DFT (PBE) predicts that Na₆O₂Te (Fm3̄m, cubic) has a volume of 22.6 Å3/atom. r2SCAN meta-GGA predicts that Ti₈Co₁₆Ga₃Ge₄C₂ (I4/mmm, tetragonal) has a largest site-resolved magnetic moment of 1.18 Bohr magnetons, a μ0M of 0.45 T, an absolute DOS spin polarization at EF of 100 % and a ferromagnetic stabilization energy relative to the lowest competing magnetic order of 35 meV per magnetic atom. r2SCAN+rVV10 gives Mg₂Cd₂O₃(OH)₂ (P3̄m1, trigonal) a volume of 9.9 Å3/atom. r2SCAN+U gives NiMnFe₂O₆ (R3, rhombohedral) a volume of 9.8 Å3/atom. r2SCAN+rVV10 predicts that Ca₄CrSe₅ (C2/m, monoclinic) has a magnetic moment of 0.00 μB/atom. DFT (PBE) gives Ni₂Be₂B₃ (C2/c, monoclinic) a magnetic moment of 0.00 μB/atom. r2SCAN meta-GGA gives Mn₂Be₃Ge (P6₃/mmc, hexagonal) a largest site-resolved magnetic moment of 3.09 Bohr magnetons, a μ0M of 0.00 T, an absolute DOS spin polarization at EF of 0.0 % and a ferromagnetic stabilization energy relative to the lowest competing magnetic order of -5 meV per magnetic atom. HSE06 hybrid DFT gives tetradymite-type Sb₂Te₂Se a calculated bandgap energy of 0.39 eV. As measured, it has a band gap of 0.34 eV (296 K, optical transmission). r2SCAN meta-GGA predicts that NiGa (P6/mmm, hexagonal) has an enthalpy of formation of -0.40 eV atom⁻¹. Experiment gives NiGa (Pm-3m) a formation enthalpy of -89.81 kJ/mol, or -0.4654 eV/atom (powder, 298 K, direct synthesis calorimetry). DFT (PBE) predicts that NaCeS₂ (R3̄m, rhombohedral) has a compression modulus of 38 GPa. r2SCAN+rVV10 gives B₇O₉F₃ (P1, triclinic) (nonmagnetic calculation) a ρ_calc of 2.09 g cm⁻³ and a cohesive energy per atom of 6.45 eV atom⁻¹. r2SCAN meta-GGA predicts that NaLi₅F₆ (P3̄m1, trigonal) has a ρ_calc of 2.76 g cm⁻³, a signed distance to the hull of all other phases (positive above) of 24 meV/atom and a cohesive energy per atom of 4.30 eV atom⁻¹. a Pourbaix diagram (r2SCAN+U, with tabulated energies of ions and oxides) gives Cs₂CoO₃ (C2/m, monoclinic) (pH: 14) a thermodynamic driving force for aqueous decomposition at pH 14 and a potential of 1.23 V of 0.49 eV atom⁻¹, a dissolved plus gaseous atom fraction on an O- and H-free basis (pH = 14, E = 1.23 V) of 67 % and a volume of oxygen-bearing solid decomposition products relative to the original volume at 1.23 V and pH 14 of 0.2. r2SCAN+U predicts that FeRhF6 (R-3) has a calculated smallest direct band-gap energy Eg,dir of 1.63 eV. HSE06 hybrid DFT gives Hf2Br3Cl3 (Amm2) a calculated smallest direct band-gap energy Eg,dir of 0.77 eV. r2SCAN meta-GGA predicts that CsNaPd₃Pb₄ (P6/mmm, hexagonal) has a calculated bandgap energy of 0.00 eV.